Calculated properties

In4Sb2Se9(010) in P2_1/m, no. 11, atoms: as cut
functional: r2SCAN+rVV10
semilocal ionisation energy: 5.44 eV
semilocal electron affinity: 4.16 eV

Ge3Mg2O8 in R-3m, no. 166
functional: HSE06
least vertical distance from the electrons' band to the next, near its edge, in HSE06, up to 5 eV: 2.03 eV

AsSc4Te3 in Cmmm, no. 65
functional: r2SCAN+rVV10
bulk modulus: 73 GPa

Pb2ZrTiO6 in P4mm, interstitial Br
functional: r2SCAN
change of the cell's net moment with one Br atom added: 1 μB

orthorhombic LaO3Y in Pnma, no. 62
functional: HSE06
theoretical band gap: 6.32 eV

Gd-Mg compound GdMg in P4/mmm, no. 123
functional: r2SCAN
energy of formation: -0.10 eV/atom

La-Co-In compound La6CoIn2 in P-62m, no. 189
functional: r2SCAN
energy of formation: -0.31 eV/atom

calcium indium telluride (CaIn2Te4) in I-4, no. 82
functional: r2SCAN+rVV10
volume: 36.3 Å³/atom

Pr-Nb-Ir compound PrNb2Ir2 in I4/mmm, no. 139
functional: r2SCAN
bulk modulus: 162 GPa

eta-Co3Mo3N
functional: r2SCAN
bulk modulus: 257 GPa
experimental value: bulk modulus 350 GPa (powder, X-ray diffraction in a diamond anvil cell)

Hf-Co compound Hf6Co23 in Fm-3m, no. 225
functional: r2SCAN
shear modulus: 93 GPa
Young's modulus: 238 GPa

GeW2O8 in P2/c, (011) surface
functional: r2SCAN
surface energy: 0.33 J/m2

Cd3W(H2PO3)8·4H2O in P1, no. 1
functional: r2SCAN+rVV10
volume: 10.0 Å³/atom

Fe-Ga compound Fe6Ga in R-3m, no. 166
functional: r2SCAN
remark: 34% if the elements aren't told apart
share of the equilibrium shape on its main form of face: 22 %

Ca5Dy3Mn3Ti5O24 in P1
functional: HSE06
density: 5.49 g/cm³
energy above competing phases: 21 meV/atom

lithium nickel titanium oxide (Li4Ni3Ti5O16) in P1, no. 1
functional: r2SCAN+U+rVV10
remark: the magnetic order is undecided
net moment: 0.07 μB/atom

Ac-Pt compound Ac3Pt5 in P-62m, no. 189
functional: r2SCAN
volume: 24.2 Å³/atom

praseodymium protactinium oxide (PrPa2O6) in Immm, no. 71
functional: r2SCAN
remark: 4f moments left out
net moment: 0.11 μB/atom

scandium cobalt carbide (ScCoC2) in P4/nmm, no. 129, (211)-oriented surface, NM calculation
functional: r2SCAN
surface energy: 2.06 J/m2

lanthanum rhodium antimonide (La3Rh6Sb5) in Pmmn, no. 59
functional: r2SCAN
density: 8.93 g/cm³
energy above competing phases: 3 meV/atom
cohesive energy: 5.01 eV/atom
states at Fermi level: 0.58 per eV per atom

Al10Ge2O19(021) in Cmc2_1, no. 36
functional: r2SCAN
surface energy: 1.25 J/m2

calcium ruthenium oxide (CaRuO4) in Pbcn, no. 60, neutral V(O), O-rich conditions
functional: r2SCAN
defect formation energy: 1.99 eV

wurtzite-derived GeMgN2
functional: HSE06
theoretical least direct gap: 4.18 eV
experimental value: GeMgN2 (Pna21): band gap 4.28 eV (film, optical transmittance)

BeCdSi2As4 in I-4, Cu on Cd's site
functional: r2SCAN, against HSE06's band edges
defect's acceptor level, above the valence-band top: 0.08 eV
defect's deepest level, from the nearer band edge: 0.08 eV